First-principles data

| Crystal | Space group | System | Method | Remark | Result | measured |
|---|---|---|---|---|---|---|
| Ru2TaTi | P4/mmm | in the unit cell of TiWRu2 | PBE | - | DOS within ~0.2 eV of E_F 0.772 states/eV per atom; avg. Fermi velocity v_F 4.173 10⁵ m/s | - |
| Ti4CN3 | P4/mmm | under uniaxial strain of -2% in the [001] direction | GFN1-xTB (tight binding) | - | volume 9.3 Å³/atom | - |
| ordered AlAs0.5Sb0.5 | R3m | - | PBEsol | - | minimum optical phonon frequency ω_min at the Γ point (imaginary modes negative) 41.89 cm-1 | - |
| InScAl2O6 | Cm | - | MACE-MPA-0+D3(BJ) (machine-learned potential) | without LO-TO splitting | ω_max(Γ) 761 cm-1 | - |
| Fe2BiScO6 | R3 | (0001) in-plane biaxial strain of +4.5% | PET-OMat-S (machine-learned potential) | - | volume 12.7 Å³/atom | - |
| CsCl-type RuAl | - | - | r2SCAN | - | ρ_calc 8.010 g cm⁻³; average nearest-neighbor distance 2.583 Å; a-axis lattice constant 2.983 Å; average of the 8 shortest interatomic distances from the Al site 2.583 Å | density 7.95 g/cm³ (B2), a = 2.992 Å (diffraction) |
| B2 WTa | - | - | PBE | - | ρ_calc 17.74 g cm⁻³; average nearest-neighbor distance 2.809 Å | - |
| Ti3ZrSi3Ge | Pm | (001) biaxial strain, ε_∥ = +2.4%, ε_⊥ = 0 | LDA (VWN) | - | DOS within ~0.2 eV of E_F 0.332 states/eV per atom | - |